Computed values

| formula | symmetry | case | functional | remark | result | measured |
|---|---|---|---|---|---|---|
| MgCs$_{4}$I$_{6}$ | Im$\bar{3}$m, no. 229 | - | r²SCAN+rVV10 | - | formation energy -1.57 eV/atom | - |
| Al$_{2}$Te$_{3}$ | Cc, no. 9 | - | HSE | - | lattice thermal conductivity (LTC) along the highest-LTC direction, HSE06-BTE, 300 K 3.70 W/m-K; Δκ$_{L}$/κ$_{L}$ from natural to isotopically pure composition (HSE06, 300 K) 2.11 % | - |
| Mo$_{3}$AlMgLiO$_{12}$ | P$\bar{1}$, no. 2 | - | HSE | - | calculated smallest valence-to-conduction band separation at the same k-point 5.27 eV; bandgap calculated with spin–orbit coupling (SOC) 5.27 eV; volumetric mass density 3.61 g/cc; E$_{compound}$ − E$_{competing}$ phases 0 meV per atom | - |
| Cu$_{8}$Ni$_{4}$Sr | I4/mmm, no. 139 | - | r²SCAN with the coupling to phonons | - | Sommerfeld coefficient γ (r2SCAN, SOC-corrected where applicable) 18.71 mJ/(mol K²) | - |
| Ti$_{2}$HfGe | Cmcm, no. 63 | - | r²SCAN | - | atomic volume 17.8 A^3/atom | - |
| Ca$_{5}$PN$_{5}$ | Pbcm, no. 57 | - | r²SCAN | - | B$_{0}$ 104 GPa | - |
| Al$_{2}$Ti$_{5}$CN$_{2}$ | R$\bar{3}$m, no. 166 | - | Boltzmann equation in r²SCAN | without scattering by electrons; metallic, and in good metals electrons carry most of the heat; the lattice part leaves out scattering by electrons, so may be too high | r2SCAN Boltzmann-transport lattice thermal conductivity anisotropy (highest/lowest direction) at 300 K 2.49; r2SCAN BTE phonon thermal conductivity κ$_{ph}$ in the direction of poorest heat conduction at 300 K 13.46 W/m-K; r2SCAN BTE lattice thermal conductivity at 300 K, averaged over x, y and z 26.83 W/m-K; direction-averaged κ$_{L}$ (r2SCAN, 300 K, 20 nm grains) 8.94 W/m-K | - |
| Gd2CI | P63/mmc | - | r²SCAN | - | B$_{0}$ 67 GPa | - |
| MnBiCsCl$_{6}$ | P312, no. 149 | - | r²SCAN+rVV10 | the magnetic order is undecided | maximum local moment m$_{max}$ 4.45 μB; volume magnetization μ$_{0M}$ 0.19 T; magnetic energy difference ΔE = E$_{other}$ − E$_{FM}$ (lowest-energy other order) -1 meV per magnetic atom | - |
| beta-Sn | - | - | r²SCAN+rVV10 | - | atomic volume 27.1 A^3/atom | volume = 27.06 Å³/atom (298 K, diffraction) |
| ZrSrSe$_{3}$ | Pnma, no. 62 | - | r²SCAN | - | lattice contribution to the thermal conductivity at 300 K, maximized over direction (Boltzmann equation, r2SCAN functional) 2.48 W/m-K | - |
| MnMg$_{3}$Te$_{4}$ | Pmm2, no. 25 | - | r²SCAN | - | formation energy -0.94 eV/atom | - |
| ReSrN$_{3}$ | P2$_{1}$/c, no. 14 | - | r²SCAN+rVV10 | - | total magnetic moment per atom 0.00 μ_B/atom | - |
| cubic perovskite SrSiO$_{3}$ | - | - | QSGW | - | smallest direct gap from quasiparticle self-consistent GW 7.96 eV | - |
| Hf$_{3}$C$_{2}$N | Immm, no. 71 | - | r²SCAN | - | formation energy -1.43 eV/atom | - |
| InAsS3 | Cmc21 | (010) surface | r²SCAN+rVV10 | - | ionisation energy 6.02 eV | - |
| InNiSb | F$\bar{4}$3m, no. 216 | (331) facet, NM calculation | LDA | - | surface formation energy 0.86 J/m^2 | - |
| C$_{2}$Cl$_{4}$F$_{2}$ | C2/m, no. 12 | - | r²SCAN+D4 | - | atomic volume 19.6 A^3/atom | - |
| ordered Ge$_{0.125}$Si$_{0.875}$ | R$\bar{3}$m, no. 166 | - | r²SCAN, of the electrons alone, at long wavelengths | - | birefringence Δn 0.009; refractive index 3.469 | - |
| TlAgSc$_{2}$ | Fm$\bar{3}$m, no. 225 | (331) facet | r²SCAN+rVV10 | - | workfunction 3.79 eV | - |
| CaPt2B | P6222 | - | r²SCAN | - | total magnetic moment per atom 0.00 μ_B/atom | - |
| Ca3Se2S | Cc | - | r²SCAN+rVV10 | - | lattice thermal conductivity along the a axis at 300 K from the Boltzmann transport equation with r2SCAN 3.07 W/m-K; κ$_{lat}$,b (300 K, BTE, r2SCAN) 2.68 W/m-K; c-axis lattice thermal conductivity at 300 K from the Boltzmann transport equation with r2SCAN 3.08 W/m-K; thermal-conductivity-weighted median phonon mean free path at 300 K from r2SCAN BTE calculations 15.9 nm; mean κ$_{lat}$ at 300 K with no phonon–isotope scattering (r2SCAN phonon BTE) 2.96 W/m-K; proportion of heat-carrying phonon scattering due to four-phonon interactions in an r2SCAN BTE calculation at 300 K 9.6 % | - |
| In$_{14}$AgMg | P4/mmm, no. 123 | - | anisotropic Eliashberg theory in r²SCAN | - | superconducting transition temperature from anisotropic Eliashberg theory in r2SCAN, including any correction for spin-orbit coupling 3.5 K | - |
| ZrSiO4 | I41/amd | temperature: 300 | Boltzmann equation in PET-MAD, on a structure that the potential relaxed and DFT didn't | - | wave-like tunneling fraction of κ$_{L}$ at 300 K from the Boltzmann transport equation with a machine learning potential 1.57 %; MLIP-BTE ratio of four-phonon to total scattering for heat-conducting modes at T = 300 K 4.0 %; MFP below which phonons contribute 50% of κ$_{lat}$ at 300 K (ML potential, BTE) 49.2 nm; a-axis lattice thermal conductivity at 300 K (BTE, machine-learned potential) 20.20 W/m-K; phononic thermal conductivity κ$_{ph}$ parallel to the crystallographic b axis at 300 K from the BTE with a machine learning potential (MLP) 20.20 W/m-K; lattice thermal conductivity κ$_{L}$ in the c direction at 300 K from the phonon BTE with a machine learning interatomic potential 29.64 W/m-K | thermal conductivity = 0.0401 W/(cm K) (zircon, single crystal, in the basal plane, 318.7 K, natural crystal with some impurity), thermal conductivity = 4.05 W/(m K) (zircon, single crystal, along c, 311 K, natural mineral, high vacuum apparatus) |
| TaTi$_{4}$C$_{4}$ | C2/m, no. 12 | (101) facet | r²SCAN | - | workfunction 3.70 eV | - |
| SnMgCs$_{2}$Te$_{4}$ | I$\bar{4}$2m, no. 121 | - | r²SCAN's bands fitted to HSE06's (with spin-orbit coupling) | - | bandgap of the input band structure (HSE06 with SOC) 1.64 eV | - |
| AlMn$_{5}$ | Cmmm, no. 65 | - | r²SCAN | - | average interband ε$_{2}$ from 800 to 2500 nm 36.6; ⟨σ$_{abs}$⟩/V over the 700–1350 nm band for a small sphere in H₂O 5.3 μm² per μm³; ⟨σ$_{abs}$⟩/V over the 400–700 nm band for a small sphere in H₂O 15.8 μm² per μm³ | - |
| Al$_{2}$ZrGe | I4/mmm, no. 139 | - | r²SCAN+rVV10, from the Fermi surface | - | average Drude plasma frequency 4.53 eV | - |
| wurtzite-stannite HgCu$_{2}$SiS$_{4}$ | - | - | r²SCANh, of the electrons alone, at long wavelengths | - | birefringence Δn 0.127; refractive index 2.661 | - |
| Ti$_{3}$SiO | Cmcm, no. 63 | - | r²SCAN | - | λ × mean-squared phonon energy from r2SCAN (SOC correction included, if any) 327 meV²; logarithmically averaged phonon energy ħω_log 29.6 meV | - |
| AlGd$_{3}$O$_{6}$ | P$\bar{1}$, no. 2 | - | r²SCAN | - | atomic volume 13.4 A^3/atom | - |
| defect chalcopyrite Ga$_{2}$HgS$_{4}$ | I$\bar{4}$, no. 82 | - | r²SCAN | - | lattice thermal conductivity along the a axis at 300 K from the Boltzmann transport equation with r2SCAN 2.39 W/m-K; κ$_{lat}$,b (300 K, BTE, r2SCAN) 2.39 W/m-K; c-axis lattice thermal conductivity at 300 K from the Boltzmann transport equation with r2SCAN 2.30 W/m-K; thermal-conductivity-weighted median phonon mean free path at 300 K from r2SCAN BTE calculations 93.7 nm; mean κ$_{lat}$ at 300 K with no phonon–isotope scattering (r2SCAN phonon BTE) 2.38 W/m-K; proportion of heat-carrying phonon scattering due to four-phonon interactions in an r2SCAN BTE calculation at 300 K 17.0 % | - |